Lu6Se5 (space group C2/m) was studied in r²SCAN (remark: without LO-TO splitting), where its highest phonon wavenumber at q = 0 (without LO–TO splitting) equals 199 1/cm. Cu₂NiCo₂ (space group #12) (uniaxial [010] strain of -2%) was studied in PBEsol+DMFT, where its long-time d-shell moment in the paramagnet (maximum over sites) equals 0.979 μB, its highest instantaneous on-site magnetic moment of the d electrons equals 1.634 μB and its quasiparticle mass enhancement factor m*/m_b equals 2.556. Within PET-MAD-S 1.6 (machine-learned potential), TaP (space group #63) is found to have a volume of 15.0 Å³ per atom. In₂CaSb (space group #123) (4.5 GPa) was studied in WC, where its N(E) within ~0.2 eV of E_F equals 0.437 states/eV per atom. TaSnTiSe₆ (space group #156) was studied in rVV10, where its C33 equals 45.04 GPa, its C44 equals 10.43 GPa and its ν (Hill average) equals 0.266. AlCoIrMn (space group #129) (uniaxial [001] strain of +0.8%) was studied in rVV10, where its E(ε) − E(0) equals 0.339 meV/atom and its applied uniaxial stress (σ > 0 for tension) equals 1.189 GPa. Ti₂MgC (space group #160) was studied in WC, where its volume equals 15.2 Å³ per atom. Ta2Ni3PdAu2 (space group Ibam) (Ibam order with 50% unlike pairs) was studied in r²SCAN, where its ΔE_f equals -0.17 eV atom⁻¹. BaSrZr2O6 (space group Imm2) (-2% uniaxial strain along [100]) was studied in PBEsol, where its electron effective mass m* equals 0.67 mₑ. CdO (space group Fm-3m) (+2% biaxial strain in the (110) plane) was studied in PBEsol, where its volume equals 13.3 Å³ per atom. When unstrained CdO (Fm-3m) is measured, the volume is 12.95 Å³/atom (diffraction). C₁₂H₈N₂O₄ (space group #2) (1 GPa) was studied in r2SCAN+D3(BJ), where its volume equals 8.7 Å³ per atom. In the lab, C12H8N2O4 (P-1) at ambient pressure shows a volume of 9.78 Å³/atom (298 K, diffraction). Within HSE06, Sb₂AlP₂As (space group #139) is found to have a calculated band-gap energy of 0.00 eV. Within LDA, wurtzite ZnO (space group #186) (remark: doubtful) is found to have an average ε_∞ of 5.337 and a directionally averaged long-wavelength refractive index of 2.310. In experiments on it, the electronic permittivity is 3.75 (wurtzite) and the refractive index is 2.02. Hg₂Cd₂MgS₅ (space group #160) (2 GPa) was studied in r²SCAN, where its relative volume change equals -3.068 %. Within PET-OMat-S (machine-learned potential), AlCu₃Ca₂Ge₄ (space group #115) is found to have a volume of 18.1 Å³ per atom. Within PBEsol, In₂Au₈Sb (space group #12) is found to have a ΔE_f of -0.05 eV atom⁻¹. Within PET-OMAD-S (machine-learned potential), In5P2As2Sb (space group R3m) is found to have a ΔE_f of -0.15 eV atom⁻¹. Ag₄SrGe₃ (space group #123) was studied in rev-vdW-DF2 (remark: doubtful: it includes the strain energy of another functional's geometry), where its ΔE_f equals -0.13 eV atom⁻¹. PtFeBaO₆ (space group #163) (FM state) was studied in WC (remark: doubtful: it includes the strain energy of another functional's geometry), where its ΔE_f equals -1.32 eV atom⁻¹. Within PET-OMat-S (machine-learned potential), HgS (space group #160) is found to have a volume of 27.0 Å³ per atom. As measured, HgS (F-43m) has a volume of 25.05 Å³/atom (diffraction). Ge (space group C2/m) was studied in r²SCAN, where its mass density equals 5.070 g/cm³, its mean nearest-neighbor separation equals 2.440 angstrom, its a-axis lattice constant equals 14.43 angstrom, its length of lattice vector b equals 4.020 angstrom, its cell parameter along the c axis equals 6.608 angstrom and its interaxial angle β in the conventional cell equals 96.83 deg. Measurements on Ge (cubic, Fd-3m) find a density of 5.323 g/cm³ (298 K). CS₂ (space group #136) (0.5 GPa) was studied in mBJ (remark: doubtful), where its harmonic mean of the directional hole effective masses equals 1.193 mₑ. Within PBE0, Cd₂Zn₂S₂SeTe (space group #42) is found to have an onset of the high-absorption region (α ≥ 10/μm) of 3.890 eV, a reflectance at 589 nm of 18.04 %, a refractive index at 589 nm of 2.477, a 589 nm extinction coefficient of 0.000, a refractive index at 193 nm of 2.855 and a 193 nm extinction coefficient of 1.539. AlMnNb (space group #194) (collinear AFM, moments changing sign from one (0001) plane to the next) was studied in MS0, where its N(E) within ~0.4 eV of E_F equals 1.094 states/eV per atom and its highest spin moment of any atom equals 2.599 μB.